{"compound": "Mg2N", "space_group": "R-3m", "method": "r²SCAN+D3(BJ)", "mean atomic volume [Å³/atom]": 15.0}
{"compound": "Ag₄Au₃Mg₂", "space_group": "C2/m, #12", "method": "DFT (r2SCAN)", "mean atomic volume [Å³/atom]": 17.3}
{"compound": "Ga₂PtLa", "space_group": "Cmmm, #65", "method": "PET-OMat-S (machine-learned potential)", "mean atomic volume [Å³/atom]": 21.7}
{"compound": "Ga₄Mn", "space_group": "Im3̄m, #229", "system": "(110) biaxial strain, ε = +2%", "method": "DFT (r2SCAN)", "remark": "not the ground state", "mean atomic volume [Å³/atom]": 17.6}
{"compound": "ZnIrLaCa", "space_group": "Amm2, #38", "method": "HSEsol+SOC", "mean atomic volume [Å³/atom]": 24.1}
{"compound": "Au₂Cs₂SeS₅", "space_group": "C2, #5", "method": "hybrid DFT (HSE06)", "mean atomic volume [Å³/atom]": 33.2}
{"compound": "alpha-VSr₂O₄", "experiment": "volume = 13.22 Å³/atom (diffraction)", "method": "DFT-PBEsol", "mean atomic volume [Å³/atom]": 12.9}
{"compound": "Ca₂SrTe₃", "space_group": "P3̄m1, #164", "method": "DFT-PBEsol", "mean atomic volume [Å³/atom]": 32.8}
{"compound": "Ni₂Ru₄Lu₅La", "space_group": "I4/mmm, #139", "method": "PET-OMat-S (machine-learned potential)", "mean atomic volume [Å³/atom]": 18.9}
{"compound": "HfFeAl5", "space_group": "P4/mmm", "system": "-3.6% biaxial strain in the (110) plane", "method": "MACE-MPA-0 (machine-learned potential)", "mean atomic volume [Å³/atom]": 15.2}
{"compound": "In₆NP₄As", "space_group": "P3m1, #156", "method": "DFT-PBEsol", "mean atomic volume [Å³/atom]": 24.1}
{"compound": "La₂S₂HF", "space_group": "Ama2, #40", "method": "DFT-PBEsol", "mean atomic volume [Å³/atom]": 18.2}